Within G0W0@HSE06, zinc-blende CdS (F-43m) (start: HSE06) is found to have a minimum direct G0W0 band gap (HSE06 starting point) of 2.62 eV and a minimum direct gap minus fundamental gap (G0W0 on HSE06) of 0.00 eV. Measurements on it find a band gap of 2.42 eV (sphalerite, 298 K).
rhombohedral GaSnO₂(0001) (R-3m) was studied in r²SCAN, where its specific surface energy equals 0.3 J/m^2.
Within r2SCAN+rVV10, Sn(NO3)2 (P-3m1) is found to have a net magnetization of 0.0 Bohr magnetons per atom.
tetragonal BaMnNi₃ZnGaGeAs (P4/nmm) was studied in r²SCAN (remark: the magnetic order is undecided), where its largest atomic magnetic moment equals 3.55 μ_B, its magnetisation μ_0M equals 0.34 T, its Fermi-level spin polarization magnitude equals 46 % and its E(lowest non-FM order) − E(FM) equals 1 meV per magnetic atom.
Within r²SCAN, trigonal Mn₁₁Pb₂As₆ (P-3m1) is found to have a largest atomic magnetic moment of 4.30 μ_B, a magnetisation μ_0M of 0.00 T, a Fermi-level spin polarization magnitude of 0.00 % and an E(lowest non-FM order) − E(FM) of -207 meV per magnetic atom.
Within r²SCAN, CaTcSiO5 (C2/c) is found to have a net magnetization of 0.0 Bohr magnetons per atom.
pyrochlore Hg₂Ru₂O₇ was studied in r2SCAN+rVV10, where its V/N equals 12 Å³ per atom. In experiments on it, the volume is 12.06 Å³/atom (293 K, diffraction).
CuO (Cccm) was studied in HSE06, where its calculated band gap equals 2.5 eV.
triclinic Ba₂MgAlN₃ (P-1) was studied in r²SCAN, where its V/N equals 17 Å³ per atom.
Mg2In3CrS8 (R-3m) was studied in r²SCAN, where its net magnetization equals 0.0 Bohr magnetons per atom.
Within r2SCAN+rVV10, monoclinic Ta₄SnAs₅ (C2/m) is found to have a net magnetization of 0.0 Bohr magnetons per atom.
monoclinic Ni₃GeS₅ (P2₁/m) was studied in r2SCAN+rVV10, where its largest atomic magnetic moment equals 1.19 μ_B, its magnetisation μ_0M equals 0.00 T and its Fermi-level spin polarization magnitude equals 0.00 %.